Computed values

Within r2SCAN+SOC, BiLi7O6 in R3, rhombohedral is found to have a volume of 9.8 Å³ per atom.

CoNi3Si4 in Pmc21 (+1.6% biaxial strain in the (001) plane) was studied in PBEsol, where its volume equals 12.0 Å³ per atom.

VBiSe4 in P-6m2, hexagonal was studied in LDA (remark: doubtful: the cell isn't fully relaxed), where its volume equals 22.4 Å³ per atom.

Within PBE, La4MgOS6 in P63mc (+1% uniaxial strain along [0001]) is found to have a volume of 22.6 Å³ per atom.

CaYMn2O6 in Pmn21 was studied in PBE+U, where its volume equals 11.2 Å³ per atom.

Within PET-OMat-S (machine-learned potential), CoFeB2 in P2_1/m, monoclinic (+3% uniaxial strain along [100]) is found to have a volume of 7.9 Å³ per atom.

In5CuS4Se4 in Cmm2, orthorhombic (-1.5% uniaxial strain along [010]) was studied in PBE, where its volume equals 27.3 Å³ per atom.

Within MACE-MPA-0 (machine-learned potential), Ga3InN3Sb in Pmm2, orthorhombic (-0.8% uniaxial strain along [100]) is found to have a volume of 15.9 Å³ per atom.

fluorite-type SrCl2 (+1% biaxial strain in the (001) plane) was studied in PBEsol, where its volume equals 27.9 Å³ per atom. Experimentally, unstrained SrCl2 (Fm-3m) has a volume of 28.23 Å³/atom (diffraction).

Within r2SCAN, α-Zr in P63/mmc (-2.4% biaxial strain in the (0001) plane) is found to have a volume of 22.8 Å³ per atom. Experiment gives unstrained Zr (P63/mmc) a volume of 23.28 Å³/atom (diffraction).

GeTiO4 in P-3m1 (+0.75% uniaxial strain along [11-20]) was studied in rigid-ion Morse (force field), where its volume equals 22.0 Å³ per atom.

Within PET-OMAD-S+D3(BJ) (machine-learned potential), B2NP in P-6m2, hexagonal is found to have a volume of 13.1 Å³ per atom.

In3Te2S in I4/mmm, tetragonal (at 1.5 GPa) was studied in PBEsol, where its volume equals 26.2 Å³ per atom.

Within PBE+D3(BJ), BiTaC2 in P63mc is found to have a volume of 18.2 Å³ per atom.

Al3Ga3As2PSb3 in P31m, trigonal (P31m order with 67% unlike pairs) was studied in PBE, where its volume equals 26.1 Å³ per atom.

Within PET-OMAD-S (machine-learned potential), V2NbTaO10 in Pm, monoclinic is found to have a volume of 12.9 Å³ per atom.

ZnHgSTe in P4/mmm was studied in PBEsol, where its volume equals 22.1 Å³ per atom.

Within MACE-MPA-0 (machine-learned potential), Ni3Pd in C2/m, monoclinic is found to have a volume of 12.1 Å³ per atom.

Within MEAM (force field), FeCoNi6 in R-3m is found to have a volume of 11.1 Å³ per atom.

PdNiSi2 in P2_1, monoclinic was studied in PBEsol, where its volume equals 12.6 Å³ per atom.

Within PET-OMat-S (machine-learned potential), Al2Ir in P4/mmm, tetragonal is found to have a volume of 17.3 Å³ per atom.

VLiO2 in R3m, rhombohedral was studied in LDA (remark: doubtful), where its volume equals 8.2 Å³ per atom.

cubic Laves phase Zn2Zr was studied in SevenNet-l3i5 (machine-learned potential), where its volume equals 17.0 Å³ per atom. As measured, it has a volume of 16.86 Å³/atom (diffraction).

CuAu-ordered In0.5Ga0.5P (+1.5% biaxial strain in the (001) plane) was studied in PET-OMat-S (machine-learned potential), where its volume equals 23.9 Å³ per atom.

Within rSCAN, Ir (at 5 GPa) is found to have a volume of 14.0 Å³ per atom. When Ir (Fm-3m) at ambient pressure is measured, the volume is 14.15 Å³/atom (diffraction).

Within rVV10, ordered Sn0.5Ge0.5Te in Pmc2_1, orthorhombic is found to have a volume of 32.0 Å³ per atom.

Within SevenNet-0 (machine-learned potential), Ba4ZrSnO8 in C2/m is found to have a volume of 17.3 Å³ per atom.

TaW in Imma was studied in PBE, where its volume equals 17.1 Å³ per atom.

Within PBE+rVV10L, C in R-3m, rhombohedral (+1% uniaxial strain along [11-20]) is found to have a volume of 9.5 Å³ per atom. In the lab, unstrained C (Fd-3m) shows a volume of 5.67 Å³/atom (303 K, diffraction).

Ag2Na in Fd-3m, cubic (at 2.5 GPa) was studied in PET-OMat-S (machine-learned potential), where its volume equals 20.5 Å³ per atom. Measurements on Ag2Na (Fd-3m) at ambient pressure find a volume of 20.72 Å³/atom (diffraction).

ordered Al0.5Ga0.5 in P4/mmm, tetragonal (at 6 GPa) was studied in MACE-MPA-0 (machine-learned potential), where its volume equals 16.1 Å³ per atom.

Within PET-OMat-S (machine-learned potential), Si3CGe2 in I-4m2, tetragonal is found to have a volume of 17.4 Å³ per atom.